Computed values

At the DFT-LDA level, neutral V_Mg in trigonal CdMgO3Zn in No. 164 (48-atom supercell) shows a cell spin magnetic moment of 1.923 μ_B and a largest atomic spin magnetic moment of 0.200 μ_B.
According to DFT (PBE), the (11-20) hexagonal AuLiSn surface in No. 194 (9.5 Å slab) has an electronic DOS in a window of about ±0.2 eV centered on the Fermi energy of 0.499 states/eV per atom.
At the PET-MAD-S 1.6 (machine-learned potential) level, Sb substituting for Se in TiMoSe2Te2 in P-6m2 (under -0.8% of biaxial strain in the (0001) plane (on the ordered crystal's own axes), 1 in 8) (remark: doubtful: it includes the strain energy of another functional's geometry) shows a ΔE_sub of 1.60 eV.
At the r2SCAN meta-GGA level, the (0 0 1) rutile-type F2Zn surface (6.3 Å slab) shows an electron affinity χ of 3.79 eV.
According to DFT (PBE), TiB in Pnma has an electronic DOS in a window of about ±0.2 eV centered on the Fermi energy of 0.513 states/eV per atom.
According to SevenNet-l3i5+D3(BJ) (machine-learned potential), rhombohedral Li4Nb3O12Ta in No. 146 has a bulk modulus K of 112 GPa.
At the DFT (PBE) level, the (1 1 0) tetragonal Cl2KRb surface in No. 123 (13.1 Å slab) shows an electron affinity χ of 1.30 eV.
According to HSE06@PBE, a 2D sheet of γ-InSe in No. 160 (2 layers thick) has an electron affinity χ of 4.38 eV. In the lab, InSe (layered, R3m) shows an electron affinity of 4.45 eV (few layers).
According to DFT-LDA, a 2D sheet of trigonal Ge2Sb2Se5 in No. 164 (2 layers thick) has a cleavage energy of 0.27 J/m².
At the DFT-LDA level, monoclinic MoSi4W in No. 12 shows an electronic DOS in a window of about ±0.2 eV centered on the Fermi energy of 0.084 states/eV per atom, a G_VRH of 197.3 GPa and an E_VRH of 460.8 GPa.
According to HSE06@PBE, a sheet of Janus SnSSe in P3m1 (3 layers) (remark: doubtful) has an IP of 6.82 eV.
At the DFT (PBEsol) level, BaSrZr2O6 in Imm2 shows a density of 5.871 g/cc, an average nearest-neighbour interatomic distance of 2.195 Å, an a of 5.867 Å, a lattice parameter b of 8.252 Å, a unit-cell edge length c of 5.882 Å and a Sr–neighbour distance averaged over the 5 closest atoms of 2.631 Å.
According to PBE+rVV10L, the (100) surface of FeNiGeSi in P21 (4.5 Å film) (remark: doubtful) has an IP of 4.79 eV.
At the DFT (PBEsol) level, ZrSn3AsTe7 in Cm (far pair) shows an electronic DOS in a window of about ±0.4 eV centered on the Fermi energy of 0.581 states/eV per atom.
According to SevenNet-0 (machine-learned potential), neutral V_O (site 3 of 6) in tetragonal Ba2O9SrTi3 in No. 99 (30-atom simulation cell, with respect to the elemental phases) has an energy of formation of 5.44 eV.
At the MS2 level, a neutral O interstitial in HfGeO4 in I41/a (24-atom cell, from the pure elements) (remark: doubtful: it includes the strain energy of another functional's geometry) shows an energy of formation of 1.95 eV.
At the DFT (PBEsol) level, rock salt LaP shows an a of 5.978 Å. Experiment gives LaP (Fm-3m) a = 6.025 Å (X-ray diffraction).
At the DFT (PBE) level, neutral Cu_i in cubic O3W in No. 221 (32-atom supercell) (remark: doubtful) shows a cell spin magnetic moment of 0.003 μ_B and a largest atomic spin magnetic moment of 0.001 μ_B.
According to r2SCAN meta-GGA, the (0 1 0) orthorhombic GeSiZr2 surface in No. 31 (21.0 Å slab) has an electronic DOS in a window of about ±0.2 eV centered on the Fermi energy of 0.382 states/eV per atom.
At the rVV10 level, P_Se in hexagonal MoSSe in No. 187 (site fraction 1/8) (remark: doubtful) shows a cell spin magnetic moment of 0.084 μ_B and a largest atomic spin magnetic moment of 0.014 μ_B.
At the DFT (PBE) level, ilmenite LiNbO3 shows an enthalpy of formation of -2.60 eV atom⁻¹. Measurements on LiNbO3 (rhombohedral, R3c) find a formation enthalpy of -1342 kJ/mol (powder, 298 K, oxide melt solution calorimetry with thermochemical cycle).
At the DFT (PBE) level, As_S (next to 3 Cd and 1 Hg) in trigonal Cd2HgS2Se in No. 156 (site fraction 1/12) shows an a of 4.278 Å, a unit-cell edge length c of 21.06 Å, an average of the 4 shortest interatomic distances from the doping site of 2.620 Å and a volume change per atom of 0.669 %.
According to PET-OMat-S (machine-learned potential), a neutral S interstitial in Tl3SbS3 in R3m (28-atom cell, from the pure elements) has an energy of formation of 0.42 eV.
According to HSE06@PBE, a 2D sheet of Bi6S5Sb2Se7 has a calculated band-gap energy of 1.27 eV.
At the DFT-LDA level, the (010) surface of SnSiO4 in Cmmm (9.7 Å film) shows a surface energy of 1.63 J/m².
At the RPBE level, Cd_Al (site 2 of 2) in trigonal Al5GaN6 in No. 157 (6.67% Cd substitution) shows a calculated maximum bandgap in the neighbourhood of the Fermi energy of 3.183 eV and a calculated highest occupied to lowest unoccupied eigenvalue gap of 0.000 eV.
At the BLYP level, the (1 1 1) cubic AlZr3 surface in No. 221 (10.1 Å slab) (remark: doubtful: it includes the strain energy of another functional's geometry) shows a surface energy of 1.39 J/m².
According to DFT (PBEsol), the (001) surface of Mo in Im-3m (6.3 Å film) has an electronic DOS in a window of about ±0.2 eV centered on the Fermi energy of 1.327 states/eV per atom.
According to rev-vdW-DF2, monoclinic Ge6S3Se5Sn2 in No. 6 has an a of 8.656 Å, a lattice parameter b of 3.916 Å, a unit-cell edge length c of 11.18 Å, a density of 5.103 g/cc, an average nearest-neighbour interatomic distance of 2.549 Å and a lattice parameter β (conventional cell) of 90.07 °.
At the DFT (PBEsol) level, the (110) surface of rock-salt KCl in Fm-3m (11.0 Å film) shows an electron affinity χ of 1.37 eV. Experimentally, KCl (Fm-3m) has an electron affinity of 0.6 eV (published photoelectric threshold minus luminescence-excitation gap).
According to DFT (PBEsol), Zn_In in rhombohedral AsBiGaIn in No. 160 (site fraction 1/7) has a ΔE_sub of 0.18 eV.
According to r2SCAN+D3(BJ), Ca_Ba in orthorhombic BaH2 (site fraction 1/8) (remark: doubtful: it includes the strain energy of another functional's geometry) has a ΔE_sub of 0.24 eV.